First-principles data

DFT-PBEsol run on ZB indium(III) phosphide, uniaxial strain ε = -1% along [111] (remark: without LO-TO splitting) finished: highest phonon wavenumber at q = 0 (without LO–TO splitting) = 299 1/cm; vs observed: unstrained InP (zinc blende, F-43m): highest zone-centre phonon 302 cm⁻¹ (confocal micro-Raman)
PET-OMat-S (machine-learned potential) run on rhombohedral lead zinc selenide PbZnSe2 [R3m] (remark: without LO-TO splitting) finished: highest phonon wavenumber at q = 0 (without LO–TO splitting) = 188 1/cm
DFT-PBEsol run on cubic tantalum germanide TaGe [F-43m] (remark: without LO-TO splitting) finished: highest phonon wavenumber at q = 0 (without LO–TO splitting) = 244 1/cm
CHGNet 0.3.0 (machine-learned potential) run on orthorhombic silicon dioxide [Imma] (remark: without LO-TO splitting) finished: highest phonon wavenumber at q = 0 (without LO–TO splitting) = 1211 1/cm; vs observed: SiO2 (P42/mnm): highest zone-centre phonon 966.2 cm⁻¹ (Raman)
PBEsol+D3 run on InGaTe2, sheet (remark: without LO-TO splitting) finished: highest phonon wavenumber at q = 0 (without LO–TO splitting) = 256 1/cm
GFN1-xTB (tight binding) run on TiS2 [P-3m1], -1.2% uniaxial strain along [1-100] (remark: doubtful: it relaxed to a cell whose proportions differ from the given one's by over 8%; without LO-TO splitting) finished: highest phonon wavenumber at q = 0 (without LO–TO splitting) = 313 1/cm
DFT-PBE run on hexagonal lead manganite [P63/mmc] (remark: without LO-TO splitting) finished: highest phonon wavenumber at q = 0 (without LO–TO splitting) = 644 1/cm
DFT-PBE run on cubic boron antimonide [F-43m] (remark: without LO-TO splitting) finished: highest phonon wavenumber at q = 0 (without LO–TO splitting) = 582 1/cm
rVV10 run on hexagonal titanium molybdenum telluride TiMo3Te8 [P-6m2] (remark: without LO-TO splitting) finished: highest phonon wavenumber at q = 0 (without LO–TO splitting) = 270 1/cm
PET-OMat-S (machine-learned potential) run on NiFe2Co [P-6m2] (remark: without LO-TO splitting) finished: highest phonon wavenumber at q = 0 (without LO–TO splitting) = 276 1/cm
DFT-PBEsol run on CuAu-ordered InGaP2 [P-4m2], uniaxial strain ε = -0.75% along [110] (remark: without LO-TO splitting) finished: highest phonon wavenumber at q = 0 (without LO–TO splitting) = 339 1/cm; vs observed: unstrained InGaP2 (alloy, F-43m): highest zone-centre phonon 372 cm⁻¹ (infrared transmission)
DFT-PBE run on rhombohedral KYSTe [R3m] (remark: without LO-TO splitting) finished: highest phonon wavenumber at q = 0 (without LO–TO splitting) = 230 1/cm